First-principles data

When NiSiP2 (Ima2) is calculated with SG4, the density of states within about 0.4 eV of the Fermi level is 0.465 states/eV per atom.
When Hf₄GaS₈ (F4̄3m) is calculated with GGA-PBEsol, the formation energy is -1.4 eV per atom.
When SiC (6H, P63mc) is measured, the electron mass is 0.69 m_e. We ran GFN1-xTB (tight binding) on 21R-SiC and found that its mean electron effective mass is 0.59 electron masses.
When Rb₂NaCoH₆ (P3̄m1) is calculated with SevenNet-0 (machine-learned potential), the elastic constant C44 is 6.33 GPa, the Poisson's ratio (Hill average) is 0.248, the longitudinal speed of sound in a polycrystal is 2.725 km/s, the transverse speed of sound in a polycrystal is 1.577 km/s and the elastic Debye temperature is 206.2 K.
When a 2D sheet of SnMgSSe is calculated with vdW-DF-cx (remark: doubtful), the electron affinity is 4.3 eV.
We ran DFT-LDA on Hf₃TiS₄Se₄ (P3̄m1) (remark: doubtful: it includes the strain energy of another functional's geometry) and found that its formation energy is -1.4 eV per atom.
When Ni₂SnSb (P6̄m2) is calculated with GGA-PBEsol, the density of states within about 0.2 eV of the Fermi level is 0.492 states/eV per atom, the mean Fermi velocity is 6.579 10⁵ m/s, the shear modulus (Hill average) is 58.42 GPa, the Young's modulus (Hill average) is 152.7 GPa, the elastic constant C11 is 191.7 GPa and the elastic constant C12 is 107.8 GPa.
Experiment gives Gd2O3 (Ia-3) a volume of 15.80 Å³/atom (293 K, diffraction). When B-type Gd₂O₃ is calculated with rigid-ion Morse (force field), the volume is 15 Å³ per atom.
We ran r2SCAN meta-GGA on Cs2TlAlCl6 (Fm-3m) (on the lattice of Cs2TlRhCl6) and found that its Poisson's ratio (Hill average) is 0.330, its longitudinal speed of sound in a polycrystal is 3.210 km/s, its transverse speed of sound in a polycrystal is 1.617 km/s and its elastic Debye temperature is 173.0 K.
We ran HSE06 hybrid DFT on Ta₄NbC₅ (I4/m) and found that its calculated band gap is 0.0 eV.
We ran r2SCAN+D3(BJ) on Mg₄S₂I₃Br (Cm) and found that its formation energy is -1.6 eV per atom.
We ran HSE06+D3 on C16H11BrO (P21/c) (at 2 GPa) and found that its calculated smallest direct gap is 2.578 eV and its hole mass (harmonic mean over directions) is 2.873 m_e.
We ran HISS on CTe₂ (Cmce) and found that its calculated band gap is 1.5 eV.
In the lab, unstrained ZnSe (P63mc) shows a volume of 22.39 Å³/atom (diffraction). We ran GGA-PBEsol on 2H-ZnSe (under uniaxial strain of -1.5% in the [112̄0] direction) and found that its volume is 22 Å³ per atom.
We ran HSE06+D3 on ScSbSe₃ (P2₁/m) (+0.8% (001) biaxial strain) and found that its calculated band gap is 1.2 eV.
Experiment gives Co4N (Pm-3m) an ordered moment of 1.43 μB (film, for Co, 300 K, XMCD). We ran WC on Co₄N (Pm3̄m) (+2.25% (001) biaxial strain) and found that its density of states within about 0.2 eV of the Fermi level is 1.340 states/eV per atom, its spin polarisation near the Fermi level is -79.34 % and its largest spin moment on one atom is 1.904 μB.